Computed values

Calculations on TlGe2Te3 (#162) (temperature: 300) with Boltzmann equation in PET-MAD, on a structure that the potential relaxed and DFT didn't yield an orientationally averaged κph at room temperature from the BTE with MLIP force constants of 0.46 W m-1 K-1, a κL along the highest-κL direction (BTE, MLIP, 300 K) of 0.52 W m-1 K-1, a lattice contribution to the thermal conductivity at room temperature, minimized over direction (Boltzmann equation, ML interatomic potential) of 0.32 W m-1 K-1, an anisotropy factor κ_lat(max)/κ_lat(min) at room temperature from the BTE with MLIP force constants of 1.63, a MLIP-BTE average κ_lat at room temperature with no isotope scattering of 0.46 W m-1 K-1 and a phonon ⟨Γ/ω⟩ at room temperature (MLIP, BTE) of 4.57 %.

With Boltzmann equation in PET-MAD, on a structure that the potential relaxed and DFT didn't, we obtain for SrHf2Ti2NbCo5Sb6 (#156) (temperature: 300) an orientationally averaged κph at room temperature from the BTE with MLIP force constants of 5.97 W m-1 K-1, a κL along the highest-κL direction (BTE, MLIP, 300 K) of 7.15 W m-1 K-1, a lattice contribution to the thermal conductivity at room temperature, minimized over direction (Boltzmann equation, ML interatomic potential) of 3.62 W m-1 K-1, an anisotropy factor κ_lat(max)/κ_lat(min) at room temperature from the BTE with MLIP force constants of 1.97, a MLIP-BTE average κ_lat at room temperature with no isotope scattering of 6.01 W m-1 K-1 and a phonon ⟨Γ/ω⟩ at room temperature (MLIP, BTE) of 0.60 %.

Calculations on BaCd2Sb2 (#62) (temperature: 300) with Boltzmann equation in PET-MAD, on a structure that the potential relaxed and DFT didn't yield an orientationally averaged κph at room temperature from the BTE with MLIP force constants of 0.51 W m-1 K-1, a κL along the highest-κL direction (BTE, MLIP, 300 K) of 0.72 W m-1 K-1, a lattice contribution to the thermal conductivity at room temperature, minimized over direction (Boltzmann equation, ML interatomic potential) of 0.39 W m-1 K-1, an anisotropy factor κ_lat(max)/κ_lat(min) at room temperature from the BTE with MLIP force constants of 1.86, a MLIP-BTE average κ_lat at room temperature with no isotope scattering of 0.51 W m-1 K-1 and a phonon ⟨Γ/ω⟩ at room temperature (MLIP, BTE) of 4.77 %.

Calculations on MgZn2O3 (P3m1) (temperature: 300) with Boltzmann equation in PET-MAD, on a structure that the potential relaxed and DFT didn't yield an orientationally averaged κph at room temperature from the BTE with MLIP force constants of 39.80 W m-1 K-1, a κL along the highest-κL direction (BTE, MLIP, 300 K) of 44.18 W m-1 K-1, a lattice contribution to the thermal conductivity at room temperature, minimized over direction (Boltzmann equation, ML interatomic potential) of 31.02 W m-1 K-1, an anisotropy factor κ_lat(max)/κ_lat(min) at room temperature from the BTE with MLIP force constants of 1.42, a MLIP-BTE average κ_lat at room temperature with no isotope scattering of 43.39 W m-1 K-1 and a phonon ⟨Γ/ω⟩ at room temperature (MLIP, BTE) of 0.77 %.

With Boltzmann equation in PET-MAD, on a structure that the potential relaxed and DFT didn't, we obtain for RuBe4Si (#216) (temperature: 300) (remark: without scattering by electrons) an orientationally averaged κph at room temperature from the BTE with MLIP force constants of 19.56 W m-1 K-1, a κL along the highest-κL direction (BTE, MLIP, 300 K) of 19.56 W m-1 K-1, a lattice contribution to the thermal conductivity at room temperature, minimized over direction (Boltzmann equation, ML interatomic potential) of 19.56 W m-1 K-1, an anisotropy factor κ_lat(max)/κ_lat(min) at room temperature from the BTE with MLIP force constants of 1.00, a MLIP-BTE average κ_lat at room temperature with no isotope scattering of 20.37 W m-1 K-1 and an aa component of the lattice thermal conductivity tensor at room temperature (phonon Boltzmann equation, ML interatomic potential) of 19.56 W m-1 K-1.

Calculations on CaTiNiPtBi2 (#24) (temperature: 300) with Boltzmann equation in PET-MAD, on a structure that the potential relaxed and DFT didn't yield an orientationally averaged κph at room temperature from the BTE with MLIP force constants of 2.24 W m-1 K-1, a κL along the highest-κL direction (BTE, MLIP, 300 K) of 2.35 W m-1 K-1, a lattice contribution to the thermal conductivity at room temperature, minimized over direction (Boltzmann equation, ML interatomic potential) of 2.06 W m-1 K-1, an anisotropy factor κ_lat(max)/κ_lat(min) at room temperature from the BTE with MLIP force constants of 1.14, a MLIP-BTE average κ_lat at room temperature with no isotope scattering of 2.25 W m-1 K-1 and a phonon ⟨Γ/ω⟩ at room temperature (MLIP, BTE) of 1.10 %.

Calculations on K2NaAgAl4S8 (#14) (temperature: 300) with Boltzmann equation in PET-MAD, on a structure that the potential relaxed and DFT didn't yield an orientationally averaged κph at room temperature from the BTE with MLIP force constants of 0.71 W m-1 K-1, a κL along the highest-κL direction (BTE, MLIP, 300 K) of 0.81 W m-1 K-1, a lattice contribution to the thermal conductivity at room temperature, minimized over direction (Boltzmann equation, ML interatomic potential) of 0.56 W m-1 K-1, an anisotropy factor κ_lat(max)/κ_lat(min) at room temperature from the BTE with MLIP force constants of 1.45, a MLIP-BTE average κ_lat at room temperature with no isotope scattering of 0.71 W m-1 K-1 and a phonon ⟨Γ/ω⟩ at room temperature (MLIP, BTE) of 4.78 %.

In experiments on In0.25Ga0.75N (alloy, P63mc), the thermal conductivity is 2.8 W/(m K) (film, 608 nm, 295 K, time-domain thermoreflectance). Calculations on InGa3N4 (#121) (temperature: 300) with Boltzmann equation in PET-MAD, on a structure that the potential relaxed and DFT didn't yield an orientationally averaged κph at room temperature from the BTE with MLIP force constants of 76.20 W m-1 K-1, a κL along the highest-κL direction (BTE, MLIP, 300 K) of 79.16 W m-1 K-1, a lattice contribution to the thermal conductivity at room temperature, minimized over direction (Boltzmann equation, ML interatomic potential) of 70.28 W m-1 K-1, an anisotropy factor κ_lat(max)/κ_lat(min) at room temperature from the BTE with MLIP force constants of 1.13, a MLIP-BTE average κ_lat at room temperature with no isotope scattering of 84.41 W m-1 K-1 and a phonon ⟨Γ/ω⟩ at room temperature (MLIP, BTE) of 0.20 %.

Calculations on lithium metaborate (#115) (temperature: 300, grain: 20) with Boltzmann equation in PET-MAD, on a structure that the potential relaxed and DFT didn't yield an orientationally averaged κph at room temperature from the BTE with MLIP force constants of 116.18 W m-1 K-1, a κL along the highest-κL direction (BTE, MLIP, 300 K) of 154.22 W m-1 K-1, a lattice contribution to the thermal conductivity at room temperature, minimized over direction (Boltzmann equation, ML interatomic potential) of 40.08 W m-1 K-1, an anisotropy factor κ_lat(max)/κ_lat(min) at room temperature from the BTE with MLIP force constants of 3.85, a MLIP-BTE average κ_lat at room temperature with no isotope scattering of 130.10 W m-1 K-1 and a phonon ⟨Γ/ω⟩ at room temperature (MLIP, BTE) of 0.43 %.

Calculations on AgCu3O2 (Ibam) (temperature: 300) with Boltzmann equation in PET-MAD, on a structure that the potential relaxed and DFT didn't yield an orientationally averaged κph at room temperature from the BTE with MLIP force constants of 1.69 W m-1 K-1, a κL along the highest-κL direction (BTE, MLIP, 300 K) of 1.80 W m-1 K-1, a lattice contribution to the thermal conductivity at room temperature, minimized over direction (Boltzmann equation, ML interatomic potential) of 1.60 W m-1 K-1, an anisotropy factor κ_lat(max)/κ_lat(min) at room temperature from the BTE with MLIP force constants of 1.12, a MLIP-BTE average κ_lat at room temperature with no isotope scattering of 1.70 W m-1 K-1 and a phonon ⟨Γ/ω⟩ at room temperature (MLIP, BTE) of 6.77 %.

Calculations on LiCu2VSe4 (#111) (temperature: 300) with Boltzmann equation in PET-MAD, on a structure that the potential relaxed and DFT didn't yield an orientationally averaged κph at room temperature from the BTE with MLIP force constants of 5.42 W m-1 K-1, a κL along the highest-κL direction (BTE, MLIP, 300 K) of 7.02 W m-1 K-1, a lattice contribution to the thermal conductivity at room temperature, minimized over direction (Boltzmann equation, ML interatomic potential) of 2.22 W m-1 K-1, an anisotropy factor κ_lat(max)/κ_lat(min) at room temperature from the BTE with MLIP force constants of 3.16, a MLIP-BTE average κ_lat at room temperature with no isotope scattering of 5.52 W m-1 K-1 and a phonon ⟨Γ/ω⟩ at room temperature (MLIP, BTE) of 1.78 %.

Calculations on Mg2Mo3O8 (#186) (temperature: 300) with Boltzmann equation in PET-MAD, on a structure that the potential relaxed and DFT didn't yield an orientationally averaged κph at room temperature from the BTE with MLIP force constants of 16.21 W m-1 K-1, a κL along the highest-κL direction (BTE, MLIP, 300 K) of 19.61 W m-1 K-1, a lattice contribution to the thermal conductivity at room temperature, minimized over direction (Boltzmann equation, ML interatomic potential) of 9.42 W m-1 K-1, an anisotropy factor κ_lat(max)/κ_lat(min) at room temperature from the BTE with MLIP force constants of 2.08, a MLIP-BTE average κ_lat at room temperature with no isotope scattering of 16.93 W m-1 K-1 and a phonon ⟨Γ/ω⟩ at room temperature (MLIP, BTE) of 1.00 %.